Simulation summary

Q: What does PET-OMAD-S (machine-learned potential) give for RuCuAl4 [No. 123]?
A: The lowest optical-branch frequency at the BZ center (negative for an imaginary mode) is 129.7 cm⁻¹.

Q: What does DFT-PBEsol give for a (110)-oriented HfWO4 surface [No. 109] (7.2 Å slab)?
A: The ionization potential (IP) is 4.3 eV.

Task: estimate the MS-B86bl result for platinum incorporated on the palladium sublattice (site 2 of 3) in Ba2Pd4SbBi3 [No. 21] (1 out of 12) (remark: doubtful: it includes the strain energy of another functional's geometry).
Answer: substitution energy E_sub 0.2 eV

Q: What does mBEEF give for a (100)-oriented SrCuGaSi2 surface [No. 119] (8.5 Å slab)?
A: The density of states within about 0.2 eV of the Fermi energy is 0.411 states/eV per atom.

Q: What does DFT-PBEsol give for ruthenium incorporated on the tin sublattice in K2NiF4-type barium orthostannate (1 out of 5)?
A: The substitution energy E_sub is 2.6 eV.

Task: estimate the DFT-r2SCAN result for neutral antisite tin on the indium sublattice in Au2InSn3 [No. 187] (supercell size: 36 atoms, reference: pure elements) (remark: doubtful).
Answer: energy of formation 0.1 eV

Task: estimate the DFT-PBEsol result for Mg4ZrAg5 [P4/mmm].
Answer: density of states within about 0.2 eV of the Fermi energy 0.457 states/eV per atom, G_VRH 23.08 GPa, Young's modulus (Voigt–Reuss–Hill average) 63.11 GPa, elastic tensor component C11 85.32 GPa, elastic tensor component C12 75.38 GPa and elastic tensor component C13 75.98 GPa

Task: estimate the DFT-r2SCAN result for a (100)-oriented Cu2InAlTe4 surface [No. 82] (6.1 Å slab).
Answer: electron affinity 4.0 eV

Task: estimate the DFT-PBEsol result for a (100) thin film of HfNb2Si2 (film thickness ~10 Å, plane indexed on the ordered lattice, Ta replacing the outermost Nb atoms).
Answer: WF 4.4 eV

Task: estimate the DD-r2SCANH result for a neutral Zn interstitial in Zn3S2Se [P63mc] (48-atom cell).
Answer: calculated occupied-unoccupied gap 1.222 eV

Task: estimate the DFT-r2SCAN result for a (100)-oriented Ca3PdZn8 surface [No. 12] (4.4 Å slab).
Answer: WF 3.3 eV

Q: What does DFT-r2SCAN give for the (100) surface of TaNbSe8 [P422] (17.6 Å film)?
A: The WF is 5.5 eV.

Task: estimate the MS-PBEl result for a neutral In vacancy (site 4 of 4) in In4GaAl2N7 [Cm] (28-atom cell).
Answer: calculated largest E_g near the Fermi energy 0.339 eV and calculated occupied-unoccupied gap 0.339 eV

Q: What does DFT-r2SCAN give for a neutral cesium vacancy in CsSnFBr2 [No. 2] (30 atoms/cell)?
A: The calculated largest E_g near the Fermi energy is 2.332 eV and the calculated occupied-unoccupied gap is 0.591 eV.

Q: What does DFT-r2SCAN give for Ir2Rh2Zn2AlIn [No. 111]?
A: The compression modulus is 209 GPa.

Task: estimate the DFT-r2SCAN result for neutral interstitial copper in Sn2Ge5Si5 [No. 115] (48 atoms/cell).
Answer: calculated occupied-unoccupied gap 0.000 eV

Q: What does DFT-PBEsol give for nickel incorporated on the cobalt sublattice (site 3 of 3) in Ti2Co3Sn2 [No. 160] (1 out of 12)?
A: The unit-cell edge length a is 4.198 Å, the c lattice constant is 20.36 Å, the ⟨d_NN⟩ (dopant site, 14-fold coordination) is 2.747 Å and the per-atom volume change ΔV/V_0 is 0.262 %.

Q: What does evGW0@r2SCAN give for Pd substituting for Sn in Ca2SnO4 [Pbam] (1 in 4)?
A: The calculated largest E_g near the Fermi energy is 3.797 eV and the calculated occupied-unoccupied gap is 3.797 eV.
Experiment gives undoped Ca2SnO4 (Pbam) a band gap of 5.05 eV.

Task: estimate the DFT-PBEsol result for Zr3Co2PdAl3 [No. 189].
Answer: E_f -0.7 eV atom⁻¹

Task: estimate the MACE-MPA-0 (machine-learned potential) result for TaIr5 [No. 65].
Answer: G_VRH 202.9 GPa, Young's modulus (Voigt–Reuss–Hill average) 515.2 GPa, Poisson's ratio from the Hill-averaged bulk and shear moduli 0.270, polycrystalline longitudinal sound velocity 5.511 km s⁻¹, polycrystalline shear wave velocity 3.096 km s⁻¹ and θ_D from the mean sound velocity 416.5 K

Q: What does DFT-PBEsol give for UCu2Si2 [No. 129]?
A: The density of states within about 0.4 eV of the Fermi energy is 1.345 states/eV per atom, the spin polarisation in the vicinity of the Fermi level is 70.76 % and the largest local spin magnetic moment μ_spin is 1.866 Bohr magnetons.
Experiment gives UCu2Si2 (I4/mmm) an ordered moment of 2 μB (for U, neutron powder diffraction).

Task: estimate the rev-vdW-DF2 result for Bi3GaS3Se3 [No. 6].
Answer: CBM effective mass 0.37 m_0

Q: What does HISS give for U3Pd3Sb4 [No. 220]?
A: The calculated largest E_g near the Fermi energy is 1.173 eV, the calculated occupied-unoccupied gap is 1.173 eV and the largest local spin magnetic moment μ_spin is 1.970 Bohr magnetons.

Q: What does MACE-MPA-0 (machine-learned potential) give for a neutral H interstitial in TiTaRuAl5 [P4/mmm] (32-atom cell, from the pure elements)?
A: The energy of formation is -0.1 eV.

Q: What does DFT-HSE06 give for a (100) thin film of WPt2Ni (~10 Å slab cut parallel to {110} of the tetragonal parent structure, with Co occupying the outermost Ni sites)?
A: The density of states within about 0.2 eV of the Fermi energy is 0.421 states/eV per atom, the spin polarisation in the vicinity of the Fermi level is -7.95 % and the largest local spin magnetic moment μ_spin is 2.043 Bohr magnetons.

Q: What does DFT-r2SCAN give for a neutral H vacancy (site 4 of 5) in KMgH9C2O10 [P-1] (46-atom cell)?
A: The calculated largest E_g near the Fermi energy is 4.999 eV and the calculated occupied-unoccupied gap is 0.648 eV.

Q: What does BEEF-vdW give for SrGeN2 [No. 14]?
A: The calculated largest E_g near the Fermi energy is 2.852 eV and the calculated occupied-unoccupied gap is 2.852 eV.

Task: estimate the DFT-HSE06 result for a neutral chromium vacancy in CrIr5 [No. 38] (36-atom cell, Cr-rich growth conditions) (remark: doubtful: it includes the strain energy of another functional's geometry).
Answer: energy of formation 1.7 eV

Task: estimate the DFT-HSE06 result for a (010)-oriented In2Ga2P3As surface [No. 8] (8.1 Å slab).
Answer: ionization potential (IP) 5.8 eV

Q: What does DFT-HSE06 give for a neutral I-on-Ge antisite in CsGeBrI2 [P1] (30-atom cell) (remark: doubtful)?
A: The net magnetic moment of the simulation cell (spin only) is 0.250 Bohr magnetons and the largest local spin magnetic moment μ_spin is 0.097 Bohr magnetons.

Q: What does DFT-r2SCAN give for CsRbAg6Te3S [No. 8]?
A: The G_VRH is 6.98 GPa, the Young's modulus (Voigt–Reuss–Hill average) is 17.70 GPa, the mixing energy relative to CsRbAg6Te4 and CsRbAg6S4 in the C2/m structure is 1.582 meV atom⁻¹, the Poisson's ratio from the Hill-averaged bulk and shear moduli is 0.268, the polycrystalline longitudinal sound velocity is 2.113 km s⁻¹ and the polycrystalline shear wave velocity is 1.190 km s⁻¹.

Q: What does SOGGA give for Y substituting for Ti in 1T-TiSe2 [P-3m1] (1 in 9) (remark: doubtful: it includes the strain energy of another functional's geometry)?
A: The substitution energy E_sub is -0.2 eV.